Simulation summary

Calculations on the (100) surface of In3P2Sb (space group I-4m2) (4.3 Å film) with PBEsol yield an ionization energy of 4.8 eV.
Calculations on the (0001) surface of alpha-quartz O₂Si (thickness t = 7.3 Å) with PBE yield an ionization energy of 8.2 eV. In experiments on O2Si (amorphous), the ionisation energy is 9.4 eV.
Calculations on the (010) surface of ordered Ga₀.₅Al₁.₅S₃ (space group Cm) (thickness t = 3.6 Å) with HSE06@PBE yield an ionization energy of 6.3 eV.
With PBE, we obtain for the (11-20) surface of Pb2TeS (space group R-3m) (8.9 Å film) an ionization energy of 4.8 eV.
With r²SCAN, we obtain for the (11-20) surface of HgSeTeZn (space group P3m1) (thickness t = 8.5 Å) an ionization energy of 5.5 eV.
With LDA, we obtain for the (110) surface of Cs₂F₆NaSc (space group Fm-3m) (thickness t = 12.1 Å) an ionization energy of 8.0 eV.
With HSE03, we obtain for the (11-20) surface of InBNP (space group P3m1) (10.1 Å film) an ionization energy of 4.9 eV.
With PBE, we obtain for the (11-20) surface of PbSSeSn (space group R3m) (thickness t = 4.3 Å) an ionization energy of 4.7 eV.
With PBE, we obtain for the (100) surface of tetragonal SrTiO3 (space group I4/mcm) (8.3 Å film) an ionization energy of 6.1 eV. Experiment gives SrTiO3 (cubic perovskite, Pm-3m) an ionisation energy of 7.5 eV ((001) face, photoelectron spectroscopy).
With LDA, we obtain for a 2D slab of IOY (space group P4/nmm) (2L) an ionization energy of 6.5 eV.
Calculations on the (11-20) surface of Al₂NP (space group R3m) (thickness t = 6.9 Å) with PBEsol yield an ionization energy of 5.3 eV.
With r²SCAN, we obtain for a 2D slab of As₅Ge₆P (remark: doubtful) an ionization energy of 5.5 eV.
With HSE06@PBE, we obtain for the (110) surface of LiPN2 (space group I-42d) (8.1 Å film) an ionization energy of 7.0 eV.
Calculations on the (110) surface of AsS₂Sb₂ (space group C2/m) (thickness t = 14.7 Å) with revPBE+D3(BJ) yield an ionization energy of 5.1 eV.
Calculations on the (11-20) surface of CdZnSe2 (space group P3m1) (6.2 Å film) with LDA yield an ionization energy of 5.9 eV.
With HSE06@PBE, we obtain for the (11-20) surface of AlGaIn₂P₄ (space group P3m1) (thickness t = 10.1 Å) an ionization energy of 5.8 eV.
With PBEsol+D3(BJ), we obtain for a 2D slab of 2H epsilon-GaSe (1-layer) an ionization energy of 5.9 eV. In the lab, GaSe (P-6m2) shows an ionisation energy of 5.4 eV (ultraviolet photoemission in ultrahigh vacuum).